DFT results

crystal & space group & case & theory & remark & result & experimental value \\
\hline
MgAsTe$_{2}$Br & C2/m, no. 12 & - & AM05 & - & hole effective mass m$_{h}$* harmonically averaged over directions 0.384 mₑ & - \\
Ba$_{3}$Ge$_{4}$ & Immm, no. 71 & - & DFT-PBEsol & - & average volume per atom 29.3 A^3/atom & Ba3Ge4 (Cmmm): volume 31.12 Å³/atom (diffraction) \\
HfTa$_{5}$W$_{6}$ & Immm, no. 71 & - & DFT (LDA) & doubtful: it includes the strain energy of another functional's geometry & formation energy -0.05 eV/atom & - \\
Fe$_{5}$Co$_{6}$Al & Immm, no. 71 & (001)-oriented surface, thickness t = 17.9 Å & DFT-PBEsol & - & nearest-neighbor distance averaged over all atoms 2.400 Å; extent of the slab's atomic coordinates along the surface normal 15.97 Å; separation of the closest pair of atoms 2.329 Å & - \\
Fe$_{2}$Si & P$\bar{3}$m1, no. 164 & indium on the silicon site (In$_\text{Si}$), substituted fraction x = 1/12 & HSE12 & - & density of electronic states g(E) within roughly 0.4 eV on either side of the Fermi level 0.265 states/eV per atom; spin polarisation of the electronic states near the Fermi level -44.02 %; total magnetic moment per cell 60.29 μ_B; largest single-site spin moment (m$_{max}$) 3.097 μ_B & - \\
Mn3Fe3Sn2 & Pm & - & DFT-PBEsol & - & average distance from Mn to its 12 nearest neighbors 2.638 Å; average distance from Fe to its 12 nearest neighbors 2.638 Å & - \\
Pd3AuBi6Sb2 & R-3 & (0001) surface, 4.0 Å film & DFT (r2SCAN) & doubtful: the cells may differ in a second way, such as a distortion that only some of them made, so their differences needn't come from the stated change & density of electronic states g(E) within roughly 0.2 eV on either side of the Fermi level 0.425 states/eV per atom & - \\
Sc4C2SbTe & P-6m2 & - & hybrid DFT (HSE06) & - & density of electronic states g(E) within roughly 0.2 eV on either side of the Fermi level 0.232 states/eV per atom & - \\
Si$_{2}$C & I$\bar{4}$m2, no. 119 & (100)-oriented surface, thickness t = 4.9 Å & hybrid DFT (HSE06) & doubtful & work function φ 5.27 eV & - \\
Ta$_{2}$WMo$_{2}$ & Fmm2, no. 42 & neutral vacancy on the tantalum sublattice (V$_\text{Ta}$) (next to 4 Mo and 4 Ta), 35-site supercell, all Δμ = 0 relative to the elemental phases & PET-OMat-S (machine-learned potential) & - & defect formation energy 3.59 eV & - \\
GeSb$_{4}$STe$_{6}$ & P$\bar{3}$m1, no. 164 & titanium on the antimony site (Ti$_\text{Sb}$) (next to 6 Te), substituted fraction x = 1/16 & revM06 & doubtful: the moment doesn't fit the electron count, so bands are partly filled on this k-mesh & calculated max. energy gap near E$_{F}$ 0.351 eV; calculated electronic gap between occupied and empty levels 0.000 eV; total magnetic moment per cell 0.500 μ_B; largest single-site spin moment (m$_{max}$) 0.582 μ_B & - \\
vacancy-ordered double perovskite Rb$_{2}$PdBr$_{6}$ & - & (110)-oriented surface, thickness t = 10.9 Å & hybrid DFT (HSE06) & - & E$_{vac}$ − E$_{VBM}$ 7.15 eV & - \\
C$_{2}$BiO$_{3}$ & C2/m, no. 12 & neutral vacancy on the oxygen sublattice (V$_\text{O}$) (5-fold site), 36-site supercell, all Δμ = 0 relative to the elemental phases & r2SCAN+D3(BJ) & - & defect formation energy 3.88 eV & - \\
La$_{3}$TiBi$_{5}$ & P6$_{3}$/mcm, no. 193 & scandium on the lanthanum site (Sc$_\text{La}$), substituted fraction x = 1/12 & DFT (r2SCAN) & doubtful & density of electronic states g(E) within roughly 0.4 eV on either side of the Fermi level 0.352 states/eV per atom & - \\
Mg$_{5}$Zn$_{4}$Al$_{4}$ & I4/m, no. 87 & (101)-oriented surface, thickness t = 11.3 Å & PBEsol+D3(BJ) & - & work function φ 3.90 eV & - \\
Tl$_{2}$MnSnTe$_{4}$ & I$\bar{4}$2m, no. 121 & (100)-oriented surface, thickness t = 12.6 Å & DFT-PBEsol & not the ground state & E$_{vac}$ − E$_{VBM}$ 4.98 eV & - \\
Ba$_{2}$In$_{2}$O$_{5}$ & Pmm2, no. 25 & cadmium on the indium site (Cd$_\text{In}$) (6-fold site), 25% Cd substitution & DFT (r2SCAN) & doubtful & total magnetic moment per cell 0.375 μ_B; largest single-site spin moment (m$_{max}$) 0.084 μ_B & - \\
MgCdSSe & Pm, no. 6 & (010)-oriented surface, thickness t = 14.6 Å & DFT-PBEsol & - & electron affinity χ 4.13 eV & - \\
thortveitite-type Sc$_{2}$Ge$_{2}$O$_{7}$ & - & lithium on the germanium site (Li$_\text{Ge}$), 25% Li substitution & AM05 & - & total magnetic moment per cell 3 μ_B; largest single-site spin moment (m$_{max}$) 0.703 μ_B & - \\
Nb$_{2}$VS$_{6}$ & Cm, no. 8 & - & rVV10 & - & density of electronic states g(E) within roughly 0.4 eV on either side of the Fermi level 0.486 states/eV per atom; spin polarisation of the electronic states near the Fermi level -28.78 %; G$_{Hill}$ 25.28 GPa; VRH-averaged elastic modulus E 64.83 GPa; highest zone-center phonon frequency of the computed cell 372.3 1/cm; largest single-site spin moment (m$_{max}$) 1.073 μ_B & - \\
Hf$_{2}$ZrRhAu$_{2}$Al$_{3}$ & Amm2, no. 38 & - & r2SCAN+SOC & - & density of electronic states g(E) within roughly 0.4 eV on either side of the Fermi level 0.467 states/eV per atom & - \\
Li4ZrTiO6 & C2 & - & DFT (r2SCAN) & - & formation energy -2.97 eV/atom & - \\
Al2WO6 & P-31m & - & DFT-PBEsol & - & lowest q = 0 optical phonon frequency ν$_{opt}$ (minus sign if imaginary) 261.1 1/cm; average ε$_{∞}$ 5.326; orientationally averaged refractive index in the long-wavelength limit 2.308; signed birefringence (n$_{ε}$ − n$_{ω}$) 0.202 & - \\
V$_{2}$GaC & R3m, no. 160 & - & MACE-MPA-0 (machine-learned potential) & - & average volume per atom 12.0 A^3/atom & - \\